DFT results

Calculations on VMn2 [I4/mmm, #139] with PBEsol yield an enthalpy of formation of -0.14 eV atom⁻¹.
Calculations on U2BiSbTe2 [P2_1/m, #11] (2 + 2 superlattice) with MACE-MPA-0 (machine-learned potential) yield a bulk modulus K of 59 GPa.
Calculations on InGaV2O8 [P2, #3] (1 + 1 superlattice) with HSE06 yield a calculated energy band gap of 3.04 eV.
With r2SCAN, we obtain for Cu2C2N2SeS [Pm, #6] (1 + 1 superlattice) an enthalpy of formation of 0.16 eV atom⁻¹.
With PBEsol, we obtain for Fe3CoAl2In2 [P4mm, #99] (2 + 2 superlattice) a net magnetic moment μ of 0.48 μ_B/atom.
With WC, we obtain for MgPt2In [P4/mmm] a density of states N(E) averaged over approximately EF ± 0.4 eV of 0.313 states/eV per atom.
Measurements on SrO (Fm-3m) find a volume of 14.99 Å³/atom (diffraction). Calculations on SrO [P6_3/mmc, #194] with rigid-ion Morse (force field) yield a volume per atom of 17.2 Å3/atom.
With HSE06, we obtain for Pt2Pd2Fe3Co3 [Pmn21] (2 + 2 superlattice) a net magnetic moment μ of 1.68 μ_B/atom.